DFT results

GGA-PBE gives NdS (Fm-3m) (+2.4% uniaxial strain along [001], other dimensions held) a net moment of 1.84 μB/atom.
GGA-PBE predicts that tetragonal AlCo2Ti (P4/mmm, #123) ((110) in-plane biaxial strain of +3%) (remark: doubtful) has a net moment of 0.23 μB/atom. Measurements on unstrained AlCo2Ti (Fm-3m) find a saturation moment per atom of 0.1875 μB (5 K, SQUID magnetometry).
LAK predicts that monoclinic Co3Ir4Ru (P2, #3) has a net moment of 1.21 μB/atom.
GGA-PBEsol gives hexagonal MnCoP (P-62m, #189) (input structure: Amm2 (No. 38)) a net moment of 0.97 μB/atom. In the lab, MnCoP (Pnma) shows a net moment of 1.01 μB/atom (from the magnetisation).
r²SCAN predicts that CsCl-type PdMn (remark: not the ground state) has a net moment of 2.28 μB/atom.
GGA-PBE predicts that Co2RuSi (Fm-3m) (on the lattice of Co2FeSi) has a net moment of 0.81 μB/atom.
GGA-PBEsol predicts that trigonal In4Co3Au (P3m1, #156) has a net moment of 0.52 μB/atom.
vdW-DF-C09 predicts that monoclinic CuCo7 (C2/m, #12) (+1% strain along [001], no Poisson relaxation) has a net moment of 1.40 μB/atom.
GGA-PBE predicts that orthorhombic Pb6ZnNi2Ca2 (Cmcm, #63) has a net moment of 0.00 μB/atom.
r²SCAN gives rhombohedral FeNi (R-3m, #166) a net moment of 1.74 μB/atom. In experiments on FeNi (alloy, Fm-3m), the saturation moment per atom is 1.64 μB (magnetic induction).
PBE+U gives tetragonal CdAg2Eu2 (P4/mbm, #127) a net moment of 2.90 μB/atom.
GGA-PBE gives monoclinic Zn2MnTe3 (Cm, #8) (under uniaxial strain of -1.6% in the [100] direction) a net moment of 0.00 μB/atom.
GGA-PBEsol gives BiVO3 (R3m) a net moment of 0.40 μB/atom.
GGA-PBEsol predicts that monoclinic VScLiS4 (P2/m, #10) (keeping the LiScNbS4 lattice) has a net moment of 0.14 μB/atom.
BLYP predicts that Ni3Fe (Fm-3m) has a net moment of 1.11 μB/atom. Measurements on Ni3Fe (Pm-3m) find a saturation moment per atom of 1.183 μB (magnetic induction).
GGA-PBE gives rhombohedral SbFeO3 (R3c, #161) a net moment of 0.00 μB/atom.
GGA-PBE predicts that cubic HgNdMgNa (F-43m, #216) (remark: not the ground state) has a net moment of 1.03 μB/atom.
SCAN gives ferrite (Fe) a net moment of 2.54 μB/atom. In the lab, Fe (Im-3m) shows a saturation moment per atom of 2.22 μB (ground state).
rSCAN predicts that orthorhombic CrSBr (Pmmn, #59) has a net moment of 1.00 μB/atom. When it is measured, the saturation moment per atom is 0.9167 μB (orthorhombic layered van der Waals, single crystal, in a saturating field, magnetization).
GGA-PBE gives orthorhombic Pb6Co3Ba (Cmcm, #63) a net moment of 0.00 μB/atom.
r²SCAN predicts that Ta3VS10 (P4mm) has a net moment of 0.07 μB/atom.
r²SCAN gives orthorhombic CrBaRbO3 (Cmce, #64) a net moment of 0.50 μB/atom.
GGA-PBEsol predicts that a 2D slab of FeCdBr4 has a net moment of 0.67 μB/atom.
RPBE predicts that rhombohedral VCrO3 (R-3, #148) has a net moment of 0.20 μB/atom.
SCAN predicts that Pb2TiTaO6 (P4/mmm) (+1.6% uniaxial strain along [110], other dimensions held) (remark: doubtful) has a net moment of 0.07 μB/atom.
GGA-PBEsol gives trigonal CuCrSeTe (P3m1, #156) (under uniaxial strain of -0.8% in the [0001] direction) a net moment of 0.76 μB/atom.
r²SCAN predicts that Heusler GaMnCo2 has a net moment of 1.07 μB/atom. As measured, it has a saturation moment per atom of 1 μB (L21 full Heusler, single crystal, SQUID magnetometry).
rSCAN predicts that tetragonal TaCo2Ti (P4/mmm, #123) has a net moment of 0.01 μB/atom.
DFT-LDA gives orthorhombic SnCe2S5 (Pbam, #55) ((100) in-plane biaxial strain of +0.5%) a net moment of 0.17 μB/atom.
GGA-PBE gives Ni (Fm-3m) a net moment of 0.62 μB/atom. Experimentally, it has a saturation moment per atom of 0.6 μB (bulk value).
r²SCAN gives tetragonal Fe3VN (P4/mmm, #123) ((110) in-plane biaxial strain of -0.5%) (remark: doubtful) a net moment of 1.17 μB/atom.
SCAN gives MgMnSe2 (Cm) (on the lattice of MgMnS2) a net moment of 1.25 μB/atom.